We ran r2SCAN on ordered Ga0.8Al0.2As0.6Sb0.4 in R3m, rhombohedral (-2.4% isotropic strain within the (10-10) plane) and found that its lowest optical phonon at the zone centre (negative if imaginary) is 36.76 cm⁻¹.
We ran SCAN+rVV10 on MgGeO3 in C2/m, monoclinic (remark: doubtful: it includes the strain energy of another functional's geometry) and found that its energy of formation is -2.45 eV per atom. Experimentally, MgGeO3 (phase not stated) has a formation enthalpy of -1208.3 kJ/mol (298 K).
When MgTiF6 in Fm-3m is calculated with r2SCAN (remark: doubtful), the hole mass (harmonic mean over directions) is 3.092 m_e.
When BeC2 in P42/mnm is calculated with r2SCAN+rVV10, the energy of formation is 0.73 eV per atom.
We ran r2SCAN+D3(BJ) on Al2B3N5 in R3m and found that its volume is 7.6 Å³ per atom.
We ran r2SCAN on ordered Mg0.4Cd0.6Se0.4Te0.6 in Imm2, orthorhombic and found that its mean electron mass is 0.15 electron masses.
We ran PET-OMat-S (machine-learned potential) on Ti3Mo2Ni in P4/mmm and found that its bulk modulus is 159 GPa.
We ran r2SCAN on RbBrF2 in R-3m, rhombohedral (-2.25% isotropic strain within the (0001) plane) and found that its volume is 26.6 Å³ per atom.
We ran PBEsol on Zn3Hg3Se5Te in P3m1, trigonal and found that its lowest optical phonon at the zone centre (negative if imaginary) is 18.27 cm⁻¹.
We ran r2SCAN on MoV6 in R-3, rhombohedral (+1.5% isotropic strain within the (0001) plane) and found that its lowest optical phonon at the zone centre (negative if imaginary) is 153.8 cm⁻¹.
When Ge4C in R3m, rhombohedral is calculated with HSE12 (remark: doubtful), the computed smallest direct gap is 0.239 eV.
When Ca2SrBaAs2O in I4mm, tetragonal is calculated with PBEsol, the hole mass (harmonic mean over directions) is 0.244 m_e, the shear modulus (Hill average) is 35.84 GPa, the Young's modulus (Hill average) is 87.57 GPa, the elastic constant C11 is 112.4 GPa and the elastic constant C12 is 31.46 GPa.
We ran OFR2 on Mg2SiSe4 in Fd-3m, cubic and found that its mean electron mass is 0.08 electron masses.
When Ti2Cr in Cmcm (-2.4% uniaxial strain along [010]) is calculated with TPSS, the density of states within about 0.2 eV of the Fermi level is 1.324 states/eV per atom.
When Al3B2P3Sb2 in R3m is calculated with r2SCAN, the computed band gap is 0.00 eV.
When galena (PbS) in Fm-3m, cubic (+1% isotropic strain within the (111) plane) is calculated with PBEsol (remark: without LO-TO splitting), the top optical phonon is 73 cm⁻¹. In experiments on unstrained PbS (Fm-3m), the highest zone-centre phonon is 65 cm⁻¹ (at 300 K).
We ran GW (G0W0 from HSE06) on BaTi2O5 in Pmmn and found that its computed band gap is 5.97 eV. Measurements on BaTi2O5 (C2) find an optical gap of 3.4 eV (roughly, at an unstated temperature, from the optical absorption edge, on a single crystal).
When CuAu7 in Fm-3m, cubic is calculated with PBEsol, the volume is 16.4 Å³ per atom.
We ran r2SCAN on Y3GeTe2 in P-3m1 and found that its energy of formation is -1.49 eV per atom.
We ran HSE06+D3(BJ) on AsTeS2 in P1, triclinic and found that its mean electron mass is 0.23 electron masses.
When PtTi3 in P6_3/mmc, hexagonal is calculated with HSE12s, the density of states within about 0.2 eV of the Fermi level is 0.602 states/eV per atom.
We ran MEAM (force field) on fluorite-type Al2Pt (shear strain of +2.25% between the [001] and [110] directions) (remark: without LO-TO splitting) and found that its top optical phonon is 407 cm⁻¹.
When PtCa2O4 in Cmmm, orthorhombic is calculated with PBEsol (remark: without LO-TO splitting), the top optical phonon is 537 cm⁻¹.
When InFeMn2 in F-43m, cubic is calculated with mBEEF (remark: not the ground state), the net moment is 2.64 μB per atom.
We ran HSE06 on BiTeF in P6_3mc, hexagonal and found that its computed smallest direct gap is 1.981 eV and its hole mass (harmonic mean over directions) is 0.490 m_e.
We ran r2SCAN on GaTlK2Se6 in Cm, monoclinic (remark: doubtful) and found that its mean electron mass is 0.48 electron masses.
When ordered Hf0.5Zr1.5Cu in P4mm, tetragonal is calculated with PET-OMat-S (machine-learned potential), the lowest optical phonon at the zone centre (negative if imaginary) is 66.97 cm⁻¹.
When La6As2SbBi3 in C2/m, monoclinic is calculated with HSE06, the lowest optical phonon at the zone centre (negative if imaginary) is 46.81 cm⁻¹.
We ran PBEsol on zinc-blende MgSe (-1.5% isotropic strain within the (001) plane) and found that its lowest optical phonon at the zone centre (negative if imaginary) is 270.9 cm⁻¹, its mean electronic relative permittivity is 4.767, its long-wavelength refractive index (mean over directions) is 2.183 and its birefringence (extraordinary less ordinary index) is 0.005. Measurements on unstrained MgSe (phase not stated) find a refractive index of 2.42 (at 589 nm). Measurements on unstrained MgSe (rock-salt, Fm-3m) find an electronic permittivity of 5.95.
When alpha-Rb2Te in Pnma is calculated with PET-OMat-S+D3(BJ) (machine-learned potential), the volume is 44.9 Å³ per atom.
We ran r2SCAN on Ag2Ga2STe3 in C2 and found that its mean electron mass is 0.10 electron masses.
We ran WC on Ba2CN2Br2 in C2/m and found that its energy of formation is -1.52 eV per atom.